| crystal | symmetry | case | method | atomic volume [A^3/atom] | experimental value |
|---|---|---|---|---|---|
| CdZnSe2 | P3m1 | - | SevenNet-0 (machine-learned potential) | 27 | - |
| CuGaAsCl | I2$_1$2$_1$2$_1$ | 8 GPa | PET-OMAD-S (machine-learned potential) | 19 | - |
| ordered AlTe$_{0.5}$Se$_{0.25}$S$_{0.25}$ | P3m1 | 0.5 GPa | PET-OMat-S+D3(BJ) (machine-learned potential) | 26 | - |
| PbCdS2 | I4/mcm | - | r2SCAN | 23 | - |
| NiPtAsI | P3m1 | 8 GPa | PBE | 18 | - |
| ScYN$_2$ | P2/m | - | PBEsol | 13 | - |
| YSc$_3$AlN$_5$ | Cm | -1% (010) biaxial strain | PET-OMat-S+D3(BJ) (machine-learned potential) | 11 | - |
| 19H-SiC | P3m1 | +1.5% (11$\bar{2}$0) biaxial strain | CHGNet 0.3.0+D3(BJ) (machine-learned potential) | 10 | unstrained SiC (P3m1): volume 10.34 Å³/atom (diffraction) |